HSE06 predicts that Al2Se5 in #87 (ε_biax = -0.5% in the (001) plane) has a calculated minimum direct energy gap of 2.567 eV.
SevenNet-l3i5 (machine-learned potential) predicts that ordered Cd0.75Hg0.25Te in #6 has a formation enthalpy of -0.39 eV atom⁻¹.
PET-OMat-S (machine-learned potential) predicts that ordered Cd0.4Zn0.6Se0.6Te0.4 in #160 (+1% equibiaxial strain in (11-20), other strain components zero) has a lowest Γ-point phonon frequency excluding acoustic modes (imaginary reported as negative) of 11.72 cm⁻¹.
rVV10 gives AsSb3Se3Te3 in #6 a formation enthalpy of -0.14 eV atom⁻¹.
PBEsol predicts that AlB2-type TaB2 in P6/mmm (-3% uniaxial strain along [11-20], other dimensions held) has a density of states N(E) averaged over approximately EF ± 0.2 eV of 0.325 states/eV per atom, a mean Fermi velocity ⟨vF⟩ of 8.985 10⁵ m/s, a total energy per atom referenced to zero strain of 17.59 meV/atom and a σ (uniaxial, tension positive) of -21.56 GPa.
PBEsol gives SrThCl6 in #148 a lowest Γ-point phonon frequency excluding acoustic modes (imaginary reported as negative) of 48.02 cm⁻¹, a mean high-frequency relative permittivity of 2.951, a n_avg (long-wavelength limit, mean over directions) of 1.718 and a birefringence (ne − no) of 0.012.
As measured, Nb3Au (Pm-3n) has a volume of 17.66 Å³/atom (diffraction). r2SCAN gives Nb3Au in #223 a mean atomic volume of 17.8 Å³/atom.
r2SCAN gives NiAs-type IrSb a lowest Γ-point phonon frequency excluding acoustic modes (imaginary reported as negative) of 49.99 cm⁻¹.
r2SCAN gives Hg3S2Te in #119 a lowest Γ-point phonon frequency excluding acoustic modes (imaginary reported as negative) of 11.74 cm⁻¹.
PBEsol+DMFT predicts that Zr6CoIn2 in #189 has a largest long-lived d-shell local moment in the paramagnetic state of 0.092 μB, a maximum short-time (τ = 0) d-shell moment of 1.454 μB and an effective mass enhancement of 1.024.
GFN1-xTB (tight binding) gives MoRu7 in #42 a mean atomic volume of 14.7 Å³/atom.
SevenNet-l3i5 (machine-learned potential) gives Nb6NiAu in Pm-3 a G_VRH of 46.99 GPa, a polycrystalline Young's modulus (Hill) of 130.2 GPa, a second-order elastic constant C11 of 291.9 GPa, a second-order elastic constant C12 of 139.0 GPa, a second-order elastic constant C44 of 33.55 GPa and a Voigt-Reuss-Hill Poisson ratio ν_VRH of 0.386.